{"formula": "rhombohedral ZnBeSiO4", "sg": "R3", "xc": "r²SCAN", "shear elastic modulus [GPa]": 64, "Young's modulus [GPa]": 170}
{"formula": "rhombohedral Y3N2H3", "sg": "R-3m", "xc": "SCAN", "total magnetic moment per atom [Bohr magnetons per atom]": 0.00}
{"formula": "Ag2HgSI2", "sg": "Cmc21", "case": "(010) surface", "xc": "r2SCAN+rVV10", "remark": "perhaps lowered by a distortion", "surface energy [J/m²]": 0.26}
{"formula": "tetragonal BaRh8Ga6Bi2", "sg": "P4/mmm", "xc": "r²SCAN", "bulk modulus B [GPa]": 104}
{"formula": "rhombohedral ThMo6Se8", "sg": "R-3", "xc": "r²SCAN", "volumetric mass density [g/cm³]": 7.66, "energy above the convex hull of competing phases [meV atom⁻¹]": -2, "E_coh per atom [eV atom⁻¹]": 4.85}
{"formula": "CaGeAs", "sg": "P4/nmm", "xc": "r2SCAN+rVV10", "⟨γ⟩_Wulff [J/m²]": 0.48, "percentage area of the main crystallographic form in the equilibrium habit [%]": 63, "flatness of the equilibrium crystal shape": 1.16, "particle elongation (Gibbs–Wulff construction)": 1, "ECS sphericity": 0.80, "energy of formation for a particle 5 nanometres in size [eV atom⁻¹]": -0.654}
{"formula": "monoclinic PrIr3B", "sg": "Cm", "xc": "GGA-PBEsol", "bulk modulus B [GPa]": 232}
{"formula": "LiScAg2", "sg": "Fm-3m", "xc": "r²SCAN", "volumetric mass density [g/cm³]": 6.16, "energy above the convex hull of competing phases [meV atom⁻¹]": 60, "E_coh per atom [eV atom⁻¹]": 3.00, "DOS(EF) [per eV per atom]": 0.83}
{"formula": "monoclinic MgC2O4", "sg": "P21/c", "xc": "r²SCAN", "volume per atom [Å^3/atom]": 10.1}
{"formula": "monoclinic NiAuPb3", "sg": "P21/m", "xc": "r²SCAN", "bulk modulus B [GPa]": 57}
{"formula": "BaCaH4", "sg": "P4/nmm", "xc": "r²SCAN", "volume per atom [Å^3/atom]": 15.8}
{"formula": "orthorhombic GaAlGeO5", "sg": "Pnma", "xc": "HSE", "theoretical minimum direct energy gap [eV]": 4.26, "theoretical E_gap with SO coupling [eV]": 4.24, "volumetric mass density [g/cm³]": 5.03, "energy above the convex hull of competing phases [meV atom⁻¹]": 84}
{"formula": "cubic CoSeS", "sg": "P213", "xc": "r²SCAN", "shear elastic modulus [GPa]": 61, "Young's modulus [GPa]": 153}
{"formula": "tetragonal K2Li4Au3", "sg": "I4/mmm", "xc": "r²SCAN", "total magnetic moment per atom [Bohr magnetons per atom]": 0.00}
{"formula": "alpha-TeO2", "sg": "P41212", "xc": "HSE", "theoretical minimum direct energy gap [eV]": 4.21, "theoretical E_gap with SO coupling [eV]": 4.06, "expt.": "smallest direct gap = 3.79 eV (alpha-TeO2 (paratellurite), powder, diffuse reflectance spectroscopy), band gap = 3.58 eV (powder, 295 K, diffuse reflectance)"}
{"formula": "hexagonal BaTa2MoO6", "sg": "P-62m", "case": "(0001) surface plane", "xc": "r²SCAN", "ionization potential [eV]": 1.64}